DFT results

cubic silicon diarsenide; PBE0; volume: 18.1 Å³/atom; vs measured: volume 18.21 Å³/atom (diffraction)